Formula & Symmetry & System & Theory & Remark & Result & observed \\
\hline
Ba$_{2}$TaSnO$_{6}$ & No. 123 & - & DFT (PBEsol) & - & lattice constant a 4.148 Å; lattice constant c 8.430 Å; density 7.673 g/cm³; mean distance to the nearest neighbour 2.209 Å; shortest distance from Ta to its first shell of neighbours 1.955 Å; longest distance from Ta to its first shell of neighbours 2.074 Å & - \\
GeBi$_{2}$Te$_{4}$ & - & nanosheet, both in-plane lattice constants changed by +2% & DFT (PBEsol) & doubtful & ionization energy 5.35 eV & - \\
WReS$_{4}$ & - & nanosheet, uniaxial strain ε$_{yy}$ = +1%, y in-plane and ⊥ shortest lattice vector & PBE+rVV10L & - & density of states within about 0.2 eV of the Fermi level 0.442 states/eV per atom & - \\
ordered Si$_{0.5}$Ge$_{0.5}$ & No. 51 & +1% (001) biaxial strain, out-of-plane dimension fixed & DFT (PBE) & - & lowest optical phonon at the zone centre (negative if imaginary) 98.16 cm⁻¹ & - \\
ordered Sn$_{0.5}$Si$_{1.5}$Ge$_{3}$Pb & No. 157 & -2.4% (0001) biaxial strain, out-of-plane dimension fixed & DFT (PBEsol) & - & lowest optical phonon at the zone centre (negative if imaginary) 31.44 cm⁻¹ & - \\
ScVC2 & R-3m & - & PET-MAD-S 1.6 (machine-learned potential) & without LO-TO splitting & top optical phonon 739 cm-1 & - \\
YInAlN$_{3}$ & No. 156 & fixed ScInAlN$_{3}$ cell & DFT (PBE) & - & mean distance to the nearest neighbour 2.185 Å; mean distance from the Y site to its 6 nearest neighbours 2.298 Å & - \\
SbSBr & No. 62 & +1.2% isotropic strain within the (100) plane & DFT-LDA & - & volume 25.0 Å³/atom & unstrained SbSBr (Pnma): volume 26.75 Å³/atom (diffraction) \\
NiAs-type CrTe & - & +1.5% shear deformation between [11-20] and [0001] & DFT (PBEsol) & - & net moment 1.91 μB/atom & unstrained CrTe (P63/mmc): saturation moment per atom 1.2 μB (extrapolated to 0 K) \\
Ag & - & - & r2SCAN meta-GGA & - & Poisson's ratio (Hill average) 0.368; longitudinal speed of sound in a polycrystal 3.753 km/s; transverse speed of sound in a polycrystal 1.715 km/s; elastic Debye temperature 222.5 K & Poisson's ratio 0.37 (fcc, annealed), longitudinal speed of sound 3.65 km/s (polycrystal, 295 K), transverse speed of sound 1610 m/s (298 K), Debye temperature 210 K (calorimetric, from specific heat at very low temperatures) \\
inverse perovskite Ba3PbO & Pm-3m & -2.4% biaxial strain in the (001) plane, other dimensions held & B3LYP & - & calculated band gap 0.45 eV & - \\
Ge$_{9}$Si$_{5}$ & No. 160 & +1.6% isotropic strain within the (0001) plane & Tersoff (force field) & - & energy relative to the unstrained cell 6.583 meV/atom; mean in-plane stress, positive in tension 2.970 GPa & - \\
Ag$_{5}$SnPbO$_{6}$ & No. 149 & -1.5% [11-20] uniaxial strain & MACE-MPA-0 (machine-learned potential) & - & volume 15.1 Å³/atom & - \\
Ba$_{2}$ZrSnO$_{6}$ & No. 123 & - & DFT (PBE) & without LO-TO splitting & top optical phonon 711 cm-1 & - \\
InGaS2 & P-3m1 & +1.5% biaxial strain in the (0001) plane, other dimensions held & PBE+D3(BJ) & - & lowest optical phonon at the zone centre (negative if imaginary) 17.08 cm⁻¹ & - \\
MnO & P42/mmc & - & DFT (PBEsol) & not the ground state & volume 10.9 Å³/atom & MnO (Fm-3m): volume 10.98 Å³/atom (diffraction) \\
ordered Ga$_{0.5}$Al$_{0.5}$As & No. 156 & - & PW91 & - & calculated smallest direct gap 0.736 eV & - \\
ordered Hf$_{0.2}$Ti$_{0.8}$N & No. 166 & +2% (0001) biaxial strain, out-of-plane dimension fixed & GFN1-xTB (tight binding) & - & energy relative to the unstrained cell 13.48 meV/atom; mean in-plane stress, positive in tension 9.379 GPa & - \\
K$_{2}$Hg$_{3}$Ge$_{2}$Se$_{8}$ & No. 5 & - & PET-OMat-S (machine-learned potential) & - & lowest optical phonon at the zone centre (negative if imaginary) 18.45 cm⁻¹ & - \\
ZrNb2N3 & Immm & -2% biaxial strain in the (001) plane & DFT-LDA & - & density of states within about 0.2 eV of the Fermi level 0.319 states/eV per atom & - \\
Sn$_{2}$CdIn & No. 225 & - & PET-OMAD-S (machine-learned potential) & - & energy of formation 0.05 eV/atom & - \\
Cd$_{6}$S$_{3}$Se$_{2}$Te & No. 157 & +1.5% [1-100] uniaxial strain & DFT (PBE) & - & energy relative to the unstrained cell 0.742 meV/atom; uniaxial stress, positive in tension 0.631 GPa & - \\
SrTiO$_{3}$ & No. 194 & +1.2% isotropic strain within the (0001) plane & DFT (PBE) & - & strain normal to the (0001) plane -0.679 % & - \\
NaLi$_{2}$CuTiSe$_{4}$ & No. 111 & - & DFT (PBE) & - & mean electron mass 1.23 m_e & - \\